DFT results

With LDA, we obtain for hexagonal CGeTa2 in P6_3/mmc a volume of 14 Å³/atom. With r2SCAN+D3(BJ), we obtain for tetragonal AgI2K2ORb in I4mm a volume of 33 Å³/atom. With r2SCAN, we obtain for monoclinic Ge4STe3 in C2/m a volume of 25 Å³/atom. Calculations on tetragonal Au2HgSnTe4 in I-42m with r2SCAN yield a volume of 33 Å³/atom. With HSE06, we obtain for InGa2AlSb2As2 in Amm2 a volume of 27 Å³/atom. Calculations on triclinic CdHg5S2Se4 in P1 with optPBE-vdW yield a volume of 30 Å³/atom. Calculations on orthorhombic Ag4Al in Immm with BEEF-vdW yield a volume of 18 Å³/atom. Calculations on rhombohedral InN2Sc in R-3m (+2.4% biaxial strain in the (0001) plane) with PET-OMAD-S (machine-learned potential) yield a volume of 12 Å³/atom. With PBEsol, we obtain for tetragonal Al2As2GaP in I-4m2 a volume of 22 Å³/atom. With GFN1-xTB (tight binding), we obtain for cubic Si in Ia-3 (-2.4% biaxial strain in the (001) plane) a volume of 20 Å³/atom. Measurements on unstrained Si (Ia-3) find a volume of 18.26 Å³/atom (diffraction). With PET-MAD-S 1.6 (machine-learned potential), we obtain for rhombohedral Hf3N2 in R3m a volume of 14 Å³/atom. Calculations on orthorhombic Ge5PbSi2 in Pmm2 with GFN1-xTB (tight binding) yield a volume of 26 Å³/atom. Calculations on orthorhombic As2Ga3InSb2 in Amm2 with PBEsol yield a volume of 27 Å³/atom. Calculations on A15 IrTi3 with HSE06 yield a volume of 15 Å³/atom. In the lab, it shows a volume of 15.64 Å³/atom (diffraction). Calculations on tetragonal AlHf4N4 in I4/m (at 4 GPa) with MACE-MPA-0 (machine-learned potential) yield a volume of 12 Å³/atom. Calculations on cubic Na3Sb (-1% uniaxial strain along [001]) with vdW-DF-cx yield a volume of 27 Å³/atom. Experiment gives unstrained Na3Sb (P63/mmc) a volume of 29.48 Å³/atom (diffraction). Calculations on rhombohedral Al3In4N2Sb5 in R3m with r2SCAN yield a volume of 27 Å³/atom. With PET-OMAD-S (machine-learned potential), we obtain for orthorhombic C4NbTa2V in Pmmm a volume of 10 Å³/atom. With r2SCAN, we obtain for tetragonal Pt4Zn in I4/m a volume of 15 Å³/atom. With r2SCAN, we obtain for Pd5SiAs in P4/mmm a volume of 15 Å³/atom. With r2SCAN+SOC, we obtain for tetragonal MgSnZr2 in I4/mmm a volume of 22 Å³/atom. With HSE06, we obtain for Mn3Pb in Pm-3m (remark: not the ground state) a volume of 20 Å³/atom. Calculations on cubic I6LiTl2Y in Fm-3m with N12 yield a volume of 40 Å³/atom. Calculations on monoclinic Ag3NbTaW in Pm with PET-OMat-S (machine-learned potential) yield a volume of 17 Å³/atom.